Simulation summary

gas-phase Ni(CH2CHCH2)2···AlCl3 adduct formed prior to ligand exchange to Ni(CH2CHCH2)Cl and Al(CH2CHCH2)Cl2, in the singlet electronic state by ωB97X-D3(BJ) -> aluminum–carbon distance for the bond that the reaction forms 2.23 angstrom, bond order (Mayer) of the Al–C bond formed on going from reactants to products 0.51
LiIrGa2 (space group Fm-3m) by DFT-PBEsol -> a 6.0137 angstrom [experiment: a = 6.004 Å (diffraction)]
nitrided SiO2 on Si(001), added Se atom (bonded to 2 Si at 2.22 Å with an angle of 105°; 2.1 Å into the amorphous SiO2 from the interface) at an N dangling bond (backed by two Si) with Se in place of the N (charge 0; 2.1 Å into the amorphous SiO2 from the interface) in a stack by PBEsol ΔSCF on HSE06 geometries (remark: atoms' shifts narrowly missed their lab check; one small model of the interface) -> difference of the Se 3d binding energy from that of gaseous H2Se (the solid's counted from the valence band maximum of Si, and the gas's from the vacuum level) -7.74 eV
amorphous In-Ga-Zn-O (In:Ga:Zn = 1:4:1), O atom (bonded to 2 Ga and 1 Zn; 3.54 Å from the defect) at an O vacancy (charge +2; the missing O was bonded to 2 In and 1 Ga; nearest metals Ga at 2.2 Å, In at 2.5 Å, In at 2.6 Å, Ga at 3.1 Å and In at 3.4 Å) by DFT-r2SCAN (remark: not checked against measurements; a learned potential made the glass; without the cell's charged background, about 0.2 eV higher per unit of positive charge; with the core hole its sign may differ) -> ΔE_B(O 1s, initial state) with respect to the pristine-film O average 0.27 eV, O 1s binding energy shift without final-state effects, relative to the same atom in the absence of the defect 0.30 eV
the gas-phase reaction CH3CH(CH3)CHC(CH3)CH3 → Hdmpd + H2, Hdmpd: 2,4-dimethyl-1,3-pentadiene by optB88-vdW//PBE0-D3(BJ) (remark: the same calculation in ωB97M-V missed its lab check on main-group barriers) -> single-step activation enthalpy at 298 K 227.5 kJ/mol
SiMe3(NMe2) adsorbed on TiN(111), with a full layer of NH in the places of the next N, coverage 1.08 per nm², intact by RPA@PBEsol//r²SCAN+rVV10 (remark: not checked against measurements; an idealized termination) -> adsorbate binding energy E_b (more negative = stronger binding) -0.51 eV
Sr3Al2Sn2 (space group Immm), structure optimized with r2SCAN, axes chosen so that c > b > a by LAK + Boltzmann transport with a constant mean free path (remark: the same calculation in r2SCAN missed its lab check; a component's sign depends on the scattering that is assumed; so anisotropic that a polycrystal's value can lie far from the mean) -> 295 K ordinary Hall coeff. (low field, B along a, − for electrons, + for holes) -4.20 ×10⁻¹⁰ m³/C, ordinary R_H at 295 K (H ∥ b, low-field limit, negative if electron-like) -0.844 ×10⁻¹⁰ m³/C, ordinary Hall resistivity per unit field ρ_H/B at 295 K for weak B along c (negative for electron-like conduction) 0.673 ×10⁻¹⁰ m³/C, orientation-averaged normal Hall coefficient at 295 K (low field, negative for n-type conduction) -1.46 ×10⁻¹⁰ m³/C
lanthanum-doped wurtzite GaN (16.7% of cation sites), fully relaxed Ga40La8N48 supercell, one special quasi-random structure by DFT-HSE06 (remark: not checked against measurements) -> thickness-extensional coupling factor squared, k_t² 2.2 %
SiBCN (amorphous, 8 at% H, model formula Si28B24N54C8H10), one CO2 molecule by PBE0-D3(BJ) on r²SCAN+rVV10 geometries (remark: not checked against measurements; the glass is a bond-switching model; for the intact gas, which may also react with the glass) -> insertion energy at the most favorable site (from the gas phase, negative when bound, median across 5 cells) -0.51 eV
gas-phase dissociative electron attachment e⁻ + W(vinyl)Cl5 → WCl5⁻ + C2H3 by ωB97M-V//ωB97X-D3(BJ) (remark: not checked against measurements; far from the other functionals) -> thermochemical reaction threshold ΔE(0 K) -2.35 eV
NaCl (211) (space group Fm-3m), 16.0 Å slab with stepped termination, surface cell a = 7.92 Å, b = 9.69 Å, outermost Cl site by DFT-r2SCAN -> q_Bader -0.88 e, minimum Cl-Na distance 2.648 angstrom
a-Zr2Al2O7, reaction Zr-O + H2O → Zr-OH + H-O of one molecule with one Zr-O bond, in the absence of the molecule, at one typical unreacted 2.06 Å bond, where the Zr to be attacked has 8 O ligands and the leaving O binds 3 Zr at 111° and 121° to that bond by r²SCAN+rVV10 (remark: a learned potential made the glass) -> attacked-Zr Bader charge 2.62 e, Bader charge of the leaving oxygen -1.35 e
aqueous cleavage of the Si-Si bond of SiH2(OH)-SiH2CH3 (a cluster model of carbon-doped silicon) by water, in neat water with 3 additional explicit waters, direct route without adduct formation by PBE0-D3(BJ)/SMD//B3LYP-D4 (remark: this method missed its lab check) -> Gibbs free energy barrier at 25 °C (largest rise from the reactants or any preceding minimum) 130.0 kJ/mol, log10(k_Eyring/s⁻¹) per bond at 25 °C in pure water -10.0
bare Ru(0001), reaction C6H15O3Si* + H2O → Si(nPr)(OMe)3 + OH* at a full inhibitor layer of trimethoxy(propyl)silane (bound by Si(nPr)(OMe)3 → SiC6H15O3* + ½ H2; 1.9 per nm²), 1.57 nm² cell, gas at 10 Pa by transition-state theory on rev-vdW-DF2//r²SCAN+rVV10 (remark: r2SCAN+rVV10 missed its lab check on layers' densities and losses; the loss may only thin the layer) -> base-10 logarithm of the per-site net rate in s⁻¹ at 150 °C, assuming no competing reactions -7.5, base-10 logarithm of the per-site net rate in s⁻¹ at 250 °C, assuming no competing reactions -6.0, base-10 logarithm of the per-site net rate in s⁻¹ at 350 °C, assuming no competing reactions -5.0, base-10 logarithm of the per-site net rate in s⁻¹ at 450 °C, assuming no competing reactions -4.2
4H-SiC (space group P63mc), Se on C's site, 4H polytype, hexagonal (h) C site, neutral, 1e20 defects/cm³ by HSE06 (partly with r²SCAN force constants) + T-matrix and Boltzmann transport (remark: the same calculation in r2SCAN missed its lab check; from a small supercell, whose images affect the defect strongly) -> average phonon-defect scattering rate at 2 THz due to force-constant changes only 0.12 ns⁻¹, average phonon-defect scattering rate at 3 THz due to force-constant changes only 0.69 ns⁻¹, average phonon-defect scattering rate at 4 THz due to force-constant changes only 2.5 ns⁻¹, average phonon-defect scattering rate at 6 THz due to force-constant changes only 23 ns⁻¹, average phonon-defect scattering rate at 8 THz due to force-constant changes only 120 ns⁻¹, average phonon-defect scattering rate at 12 THz due to force-constant changes only 92 ns⁻¹
amorphous In2O3, O atom (bonded to 4 In; to 3 In without the defect; 2.56 Å from the defect) at interstitial H (charge -1; as H on metal; nearest metals In at 1.9 Å, In at 2.0 Å, In at 2.8 Å, In at 2.8 Å and In at 3.1 Å) by HSE06 on r²SCAN geometries (remark: such values missed their lab check; a learned potential made the glass; usually not the lowest form at this charge; includes a lasting rearrangement of the glass) -> oxygen-17 quadrupolar coupling C_Q 4.00 MHz
H⁻ production by DEA to gas-phase MgH(NH2) with Mg(NH2) as the neutral fragment by CCSD(T)//ωB97X-D3(BJ) (remark: not checked against measurements) -> thermochemical reaction threshold ΔE(0 K) 2.27 eV
F_O in amorphous In-Ga-Zn-O (In:Ga:Zn = 2:3:1), Fermi level at the CB minimum, reservoirs ½F2 and ½O2 by DD-PBE0 (remark: a learned potential made the glass; not checked against measurements; some of its traps are shallow in r2SCAN, and may ionise in a larger cell) -> formation energy spread (1σ) over sites at charge -1 0.70 eV
gas-phase DEA reaction FeH2 + e⁻ → FeH⁻ + H by r²SCAN-D4//ωB97X-D3(BJ) (remark: not checked against measurements) -> thermochemical reaction threshold ΔE(0 K) 1.73 eV
the aqueous cleavage of the Si-Si bond of Si(SiH3)F2-SiH3 (a cluster model of silicon) by HF, 4 further explicit waters, etchant at 1 mol/L, associative path by ωB97M-V/SMD//B3LYP-D4 (remark: this method missed its lab check) -> gas-phase electronic component of the free-energy barrier at 25 °C 106.6 kJ/mol, continuum solvation contribution to ΔG‡ at 25 °C -83.5 kJ/mol, zero-point correction to the Gibbs free energy barrier at 25 °C -8.9 kJ/mol, finite-temperature enthalpy correction to the Gibbs free energy barrier (without ZPVE) at 25 °C 3.3 kJ/mol, entropic component of the activation free energy (−TΔS, 25 °C) 46.6 kJ/mol
gas-phase dissociative ionization e⁻ + Ta(NEt)I3 → Ta(NEt)I2⁺ + I + 2 e⁻ by B2GP-PLYP-D3(BJ)//ωB97X-D3(BJ) (remark: not checked against measurements) -> thermochemical reaction threshold ΔE(0 K) 10.97 eV
TaN (space group P-6m2), WC-type structure, under a constant hydrostatic pressure of 8 GPa, in tension along [0001], other stresses relaxed, stress and strain counted from the hydrostatic state by DFT-r2SCAN (remark: past the first instability in r2SCAN) -> ρv² of the slowest elastic wave at 17.5% elongation 52.0 GPa, ρv² of the slowest elastic wave at 27.5% elongation -42.5 GPa
intermediate along the RhCl(CO)2 + Si2Cl6 → Rh(SiCl3)(CO)2 + SiCl4 silylation pathway in the gas phase, singlet, with only the breaking Rh–Cl and forming Rh–Si bonds present among the reacting bonds by ωB97X-D3(BJ) -> distance between the Rh and Cl atoms whose bond is broken in the reaction 2.29 angstrom, MBO of the Rh–Cl bond that breaks in the reaction 0.98, bond length d_Si–Si of the cleaving bond 3.22 angstrom, MBO(Si–Si), bond broken by the reaction 0.09, rhodium–silicon distance for the bond that the reaction forms 2.30 angstrom, bond order (Mayer) of the Rh–Si bond formed on going from reactants to products 0.85
CH3CHCH3* → CH3CCH3* + H* on Ni/Si-terminated NiSi(111) by rev-vdW-DF2 (remark: the barrier may be too low, as DFT didn't follow the whole path) -> d_TS(C-H), breaking bond 1.93 angstrom, magnitude of the imaginary vibrational wavenumber at the saddle point, slab kept rigid 573 cm^-1, net charge on the adsorbate at the saddle point (Bader partitioning) -0.89 e, ΔZPE‡ (forward) -0.18 eV